DFT results

HfAuGa in F-43m / r2SCAN meta-GGA / volume 20.0 Å³ per atom
MgAs2O6 in P-31m, -0.8% uniaxial strain along [11-20] / DD-r2SCANH / calculated smallest direct gap 7.335 eV
ordered Cd0.25Zn0.75WO4 in P2 / r2SCAN meta-GGA (remark: doubtful: two programs disagree under PBEsol) / mean electron effective mass 1.58 electron masses
Ag3SiF7 in Cm, +3% biaxial strain in the (100) plane / DD-r2SCANH+SOC / calculated smallest direct gap 5.441 eV
Nb2C in P-3m1, +2.4% biaxial strain parallel to (10-10) / r2SCAN meta-GGA / lowest optical phonon at the zone centre (negative if imaginary) 147.9 cm⁻¹
Ca2CuO3 in Immm, -3% uniaxial strain along [100], other dimensions held / r2SCAN meta-GGA / density of states within about 0.2 eV of the Fermi level 0.114 states/eV per atom / energy relative to the unstrained cell 7.010 meV/atom / uniaxial stress, positive in tension -6.217 GPa
Zn3Hg2Te5 in R3m / PBEsol+D3(BJ) (remark: doubtful: the gap is so narrow that the bands may be inverted) / mean electron effective mass 0.03 electron masses
Sr2ScNbO6 in Fm-3m / vdW-DF2 / formation energy -3.53 eV per atom
CaPd3B in P4mm, +4.5% shear deformation between [001] and [110] / PBEsol+DMFT / largest lasting moment of a d shell in the paramagnet 0.007 μB / largest instantaneous moment of a d shell 0.693 μB / mass enhancement of the quasiparticles 1.007
ordered Hf0.5Ti0.5Se2 in Pmn2_1 / r2SCAN meta-GGA (remark: doubtful: the result may have an error that comes from the set-up or the analysis) / mean distance from the Se site to its first shell of neighbours 2.576 Å
Sr2MgCrO6 in I4/m / DFT (PBEsol) (remark: doubtful) / elastic Debye temperature 519.9 K
MoTaSe4 in P-6m2, on the lattice of MoVSe4 / SCAN / density of states within about 0.2 eV of the Fermi level 0.415 states/eV per atom
delafossite AgAlO2 in R-3m, -1% biaxial strain parallel to (0001) / HSE06 hybrid DFT / calculated band gap 2.81 eV [experiment: unstrained AgAlO2 (3-layer polytype, R-3m): band gap = 3.2 eV (powder, diffuse reflectance)]
Ti3Al in I4/mmm / HSE06 hybrid DFT / density of states within about 0.2 eV of the Fermi level 0.588 states/eV per atom / mean Fermi velocity 3.463 10⁵ m/s
2H-Ag / DFT-LDA / density of states within about 0.4 eV of the Fermi level 0.296 states/eV per atom
VIr3 in Pm-3m, at a pressure of 3 GPa / HSE06 hybrid DFT / lowest optical phonon at the zone centre (negative if imaginary) 124.7 cm⁻¹
Sn2PbSi5 in P-42m, -2.25% uniaxial strain along [001] / r2SCAN meta-GGA / energy relative to the unstrained cell 3.278 meV/atom / uniaxial stress, positive in tension -1.748 GPa
Ba2PI in R3m / r2SCAN meta-GGA / volume 40.7 Å³ per atom
K2TiH6 in P-62m / DFT (PBEsol) / formation energy -0.30 eV per atom
ordered Cd0.6Zn0.4Se0.4Te0.6 in R3m, -0.75% biaxial strain parallel to (0001) / r2SCAN+D3(BJ) / calculated band gap 0.82 eV
YScIn2N4 in P4mm / MACE-MPA-0 (machine-learned potential) / formation energy -0.74 eV per atom
In3Ga2N4As in R3m, uniaxially strained by +1.5% along [0001] / DFT-LDA / density of states within about 0.2 eV of the Fermi level 0.037 states/eV per atom
InGa5ScSb7 in R3m / optB86b-vdW (remark: doubtful: it includes the strain energy of another functional's geometry) / formation energy -0.12 eV per atom
YGaF6 in Fm-3m / revTPSS / volume 16.9 Å³ per atom
Hf3Ta3Sn2 in R32 / r2SCAN meta-GGA / formation energy -0.11 eV per atom
PdCu4 in I4/m / AM05 / density of states within about 0.2 eV of the Fermi level 0.322 states/eV per atom
Li2TlGaTe4 in I-4 / r2SCAN+D3(BJ) / calculated smallest direct gap 1.414 eV
rock-salt BaO, at a pressure of 2 GPa / DFT (PBEsol) / volume 20.2 Å³ per atom
Li2AgAsS4 in I-42m, +1.5% biaxial strain parallel to (100) / DFT (PBEsol) / volume 20.5 Å³ per atom
Sr2PtCoSi2 in P-4m2 / r2SCAN+rVV10 / formation energy -0.61 eV per atom
BaNi2Si in Pmmn / HSE12 (remark: without LO-TO splitting) / highest zone-center phonon frequency 369 cm⁻¹
InBiSbTe in P-1 / HISS / calculated band gap 0.00 eV